Simulation summary

1. CuInSnO$_4$ (Pmc2$_1$): TPSS DOS near E$_F$ (about ±0.4 eV) 0.194 states/eV per atom
2. ZrTi$_5$N$_6$ (C2/m), under uniaxial strain of +1.5% in the [100] direction, other dimensions fixed: PBE DOS near E$_F$ (about ±0.4 eV) 0.421 states/eV per atom, total energy per atom referenced to zero strain 3.335 meV/atom, longitudinal stress in uniaxial tension (+) or compression (−) 6.898 GPa
3. NbTaO$_4$ (Pmn2$_1$): PBE DOS near E$_F$ (about ±0.4 eV) 0.446 states/eV per atom
4. indium monobismuthide (P4/nmm): PBEsol DOS near E$_F$ (about ±0.4 eV) 0.327 states/eV per atom, intraband plasma frequency ω$_p$ (isotropic average) 4.041 eV, Drude plasma frequency for light polarized in the basal plane 4.370 eV, c-axis Drude plasma frequency 3.283 eV, ρ$_{0λ}$ averaged over transport directions 28.04 10⁻¹⁶ Ω m², bulk resistivity × MFP, basal plane 25.32 10⁻¹⁶ Ω m²
5. HfNb$_2$V$_3$N$_6$ (P3m1), +1% strain applied along the [11$\bar{2}$0] axis: PBEsol DOS near E$_F$ (about ±0.4 eV) 0.402 states/eV per atom
6. Al$_3$Ga$_3$N$_4$As$_2$ (P3m1): r2SCAN DOS near E$_F$ (about ±0.4 eV) 0.113 states/eV per atom
7. PbCdTe2 (R-3m): PBEsol DOS near E$_F$ (about ±0.4 eV) 0.159 states/eV per atom
8. TaHfPt2Te8 (P2/m): AM05 (remark: doubtful: it relaxed to a cell whose proportions differ from the given one's by over 8%) DOS near E$_F$ (about ±0.4 eV) 0.575 states/eV per atom
9. ZrTi$_3$Se$_8$ (C222): SCAN DOS near E$_F$ (about ±0.4 eV) 0.279 states/eV per atom
10. TaNb3V2N6 (P3m1), +1.5% biaxial strain in the (0001) plane: SCAN DOS near E$_F$ (about ±0.4 eV) 0.163 states/eV per atom
11. Mn$_2$CoAuP$_2$ (Pmn2$_1$): r2SCAN+rVV10 DOS near E$_F$ (about ±0.4 eV) 0.402 states/eV per atom, near-E$_F$ spin polarization 27.44 %, maximum local spin moment 3.892 Bohr magnetons
12. Mo3Si5C8 (P3m1), +1.5% biaxial strain in the (0001) plane: rSCAN DOS near E$_F$ (about ±0.4 eV) 0.392 states/eV per atom
13. Ti$_3$Ta$_3$C$_4$Si$_2$ (P3m1): AM05 DOS near E$_F$ (about ±0.4 eV) 0.371 states/eV per atom
14. LuFe$_4$Al$_8$ (I4/mmm), P = 4 GPa: TPSS DOS near E$_F$ (about ±0.4 eV) 0.511 states/eV per atom, near-E$_F$ spin polarization -24.61 %, maximum local spin moment 1.355 Bohr magnetons [measured: LuFe4Al8 (I4/mmm) at ambient pressure: ordered moment = 1.3 μB (for Fe)]
15. TaSi$_5$C$_6$ (P3m1): GFN1-xTB (tight binding) DOS near E$_F$ (about ±0.4 eV) 0.241 states/eV per atom
16. NbW2MoSe8 (Pmm2), -2.4% uniaxial strain along [001]: MS2 (remark: doubtful: the average over energy may be far from the value at the Fermi level itself, and can even change the other way) DOS near E$_F$ (about ±0.4 eV) 0.266 states/eV per atom
17. Ta3MoS7Se (P3m1): revPBE (remark: doubtful) DOS near E$_F$ (about ±0.4 eV) 0.471 states/eV per atom
18. spinel MgTi$_2$O$_4$: PBEsol DOS near E$_F$ (about ±0.4 eV) 0.563 states/eV per atom, near-E$_F$ spin polarization 6.23 %, Hill shear modulus 57.16 GPa, Young's modulus E in the Hill approximation 155.4 GPa, elastic tensor component C$_{11}$ 241.3 GPa, elastic tensor component C$_{12}$ 155.5 GPa
19. ZrCo$_6$Ge$_3$Si$_3$ (P$\bar{6}$m2), P = 3 GPa: r2SCAN DOS near E$_F$ (about ±0.4 eV) 0.550 states/eV per atom
20. Ag$_5$CuSn$_6$ (P$\bar{3}$m1): r2SCAN DOS near E$_F$ (about ±0.4 eV) 0.343 states/eV per atom
21. FeBi (Cmcm): LAK (remark: not the ground state) DOS near E$_F$ (about ±0.4 eV) 0.655 states/eV per atom, maximum local spin moment 2.800 Bohr magnetons
22. TiMo$_2$NbO$_8$ (C2/m): PBEsol (remark: not the ground state) DOS near E$_F$ (about ±0.4 eV) 0.614 states/eV per atom, near-E$_F$ spin polarization 12.64 %, maximum local spin moment 0.551 Bohr magnetons
23. NbCu$_5$ (P6$_3$22): PBEsol (remark: doubtful: the average over energy may be far from the value at the Fermi level itself, and can even change the other way) DOS near E$_F$ (about ±0.4 eV) 0.607 states/eV per atom
24. RuAl2 (Pmmn): PBEsol DOS near E$_F$ (about ±0.4 eV) 0.407 states/eV per atom